compound	space group	case	method	remark	result	experimental value
FeLiAs	No. 129	-	r²SCAN	-	electronic density of states near the Fermi level (within about 0.2 eV) 0.491 states/eV per atom; spin polarisation in the vicinity of the Fermi level 6.52 %; maximum local spin moment 2.274 Bohr magnetons	-
rhombohedral Sb	No. 166	(0001) slab, slab thickness = 7.4 Å	GGA-PBE	doubtful: the k-mesh, or the interpolation on it, may be too coarse	electronic density of states near the Fermi level (within about 0.2 eV) 0.093 states/eV per atom	-
GeSb2SeTe3	No. 160	-	GGA-PBE	-	unit cell dimension a 4.256 Å; c-axis lattice parameter 39.10 Å	-
body-centered cubic Ta	-	(110) slab, slab thickness = 9.4 Å	DFT-LDA	-	work function 4.97 eV	work function = 4.8 eV (bcc, (110) face)
V2WHfO8	No. 47	-	r²SCAN+rVV10	doubtful: it includes the strain energy of another functional's geometry	ΔHf -2.79 eV/atom	-
Ga2Ni3Sb2	No. 12	-	MACE-MPA-0 (machine-learned potential)	without LO-TO splitting	highest phonon wavenumber at q = 0 (without LO–TO splitting) 214 cm⁻¹	-
tetragonal PtO	-	(101) slab, slab thickness = 10.7 Å	HSE	-	work function 5.92 eV	-
HfSiTe	No. 129	neutral Te antisite on the Si site, relative to the pure elements, supercell of 24 atoms	PBE+D3(BJ)	-	defect formation energy 1.06 eV	-
Ga3Al2P4As	Cm	(010) surface, 5.8 Å film	r²SCAN	-	computed VBM–CBM gap 0.64 eV	-
Zr3HfO8	No. 121	neutral O vacancy defect (next to 1 Hf and 1 Zr), 24-site supercell	HSE06@PBE	-	computed widest DOS gap near the Fermi level EF 3.548 eV; computed E_gap (HOMO-LUMO) 1.984 eV	-
Sb4SSe2Te3	No. 8	2D slab, 2-layer	PBE+D3(BJ)	doubtful	ionization energy 4.40 eV	-
orthorhombic MgSiN2	No. 33	neutral Si antisite on the Mg site, relative to the pure elements, supercell of 32 atoms	DFT-LDA	doubtful: it includes the strain energy of another functional's geometry	defect formation energy 4.18 eV	-
MgCd4Se2Te3	I-4m2	(100) surface, 9.0 Å film	vdW-DF	-	E_vac − E_CBM 3.72 eV	-
CuPt-ordered InAlP2	R3m	-	r²SCAN+D3(BJ)	-	computed widest DOS gap near the Fermi level EF 1.676 eV; computed E_gap (HOMO-LUMO) 1.676 eV	In0.5Al0.5P (zincblende random alloy, F-43m): smallest direct gap = 2.6 eV (film, low-temperature optical absorption)
rock salt BiLu	No. 225	-	vdW-DF-cx	-	ΔHf -0.77 eV/atom	-
SnSi7	No. 156	Mg substituting for Si (site 1 of 7), 1 out of 28	GGA-PBE	-	electronic density of states near the Fermi level (within about 0.4 eV) 0.160 states/eV per atom	-
AlInPAs	No. 160	(11-20) slab, slab thickness = 8.2 Å	GGA-PBE	-	ionization energy 5.46 eV	-
TiVMnFe	P4mm	-	SevenNet-l3i5 (machine-learned potential)	-	compression modulus 188 GPa	-
perovskite KMgF3	Pm-3m	Zn substituting for Mg, 1 in 7	revPBE	-	computed widest DOS gap near the Fermi level EF 7.010 eV; computed E_gap (HOMO-LUMO) 7.010 eV	-
SiGeO4	No. 173	-	r²SCAN+rVV10	-	computed VBM–CBM gap 4.63 eV	-
AlGaScN3	No. 156	(11-20) slab, slab thickness = 4.6 Å	GGA-PBEsol	-	ionization energy 4.16 eV	-
Hf6C5N	No. 12	Zr substituting for Hf (next to 5 C and 1 N), 8.33% Zr doping	GGA-PBEsol	-	unit cell dimension a 16.89 Å; b-axis length 3.253 Å; c-axis lattice parameter 5.630 Å; ⟨d⟩ from the doped site to its 6 NNs 2.310 Å; volume change per atom 0.325 %	-
NbAs	No. 109	-	GGA-PBE	doubtful: it includes the strain energy of another functional's geometry	ΔHf -0.68 eV/atom	-
InI	No. 63	(100) slab, slab thickness = 4.7 Å	r²SCAN	-	ionization energy 5.60 eV	-